DFT results

[HSE06] TiNbVBi (I4/mmm, #139), +1% biaxial strain in the (100) plane: computed electronic band gap = 0.00 eV
[HSE06] HfNb5 (Cmmm, #65), on the lattice of TaNb5: computed electronic band gap = 0.00 eV
[HSE06] rock-salt barium monoxide, -1.2% biaxial strain in the (001) plane: computed electronic band gap = 3.17 eV [lab value: unstrained BaO (rocksalt, Fm-3m): band gap 4.0 eV]
[HSEsol] Cd3N2 (C2/m), on the lattice of Ca3N2: computed electronic band gap = 0.00 eV
[HSEsol] Mg4STe3 (R3m, #160): computed electronic band gap = 2.61 eV
[HSE06] Cs2AgAuTe2 (P-6m2, #187), +1% uniaxial strain along [0001], other dimensions held: computed electronic band gap = 0.28 eV
[SCAN+rVV10] Sn3Pb3Si2 (P3m1, #156): computed electronic band gap = 0.00 eV
[PBEsol+U+SOC] EuSb2O4I (P4/mmm, #123): computed electronic band gap = 0.51 eV
[HSE06] CaGaAsO (P63mc, #186): computed electronic band gap = 2.47 eV
[HSE06] SnGe9 (I-4m2) (remark: doubtful): computed electronic band gap = 0.30 eV [lab value: Ge0.9Sn0.1 (alloy, Fd-3m): smallest direct gap 0.53 eV (film, 59 nm, 82 K, photovoltage spectroscopy)]
[GLLB-SC] 4H-zinc sulphide: computed electronic band gap = 3.57 eV [lab value: band gap 3.85 eV (4H)]
[HSEsol] Ba2CaS3 (Immm, #71), on the lattice of Ba2SrS3: computed electronic band gap = 3.09 eV
[HSE06] Hg8S6SeTe (R3m), on the lattice of Cd8S6SeTe: computed electronic band gap = 0.00 eV
[HSE06] ZrPtGe (F-43m, #216), -1.5% biaxial strain in the (001) plane: computed electronic band gap = 1.53 eV
[AM05] TiMo3CN3 (P3m1): computed electronic band gap = 0.00 eV
[HSE06] NiPtCu8 (P4/m, #83), +1.6% biaxial strain in the (001) plane, other dimensions held: computed electronic band gap = 0.00 eV
[r2SCAN] Zr3NbAg2 (P4/mmm, #123): computed electronic band gap = 0.00 eV
[TASK] Cs4AuHCl2 (P2/m, #10), +0.5% uniaxial strain along [010]: computed electronic band gap = 4.18 eV
[LDA] TaMoSe2Te2 (P3m1, #156), +1.6% biaxial strain in the (0001) plane: computed electronic band gap = 0.00 eV
[rVV10] PbZnSSe (P63mc, #186), at 3 GPa: computed electronic band gap = 0.42 eV
[r2SCAN] MnPtF6 (R-3), +3% uniaxial strain along [11-20], other dimensions held: computed electronic band gap = 1.45 eV
[B3PW91] NaCl-type strontium sulphide: computed electronic band gap = 3.86 eV [lab value: band gap 4.1 eV]
[HSE06] Y4Si3Ge5 (C2): computed electronic band gap = 0.00 eV
[r2SCAN] LuCoPO (P4/nmm, #129), -1.5% biaxial strain in the (001) plane: computed electronic band gap = 0.00 eV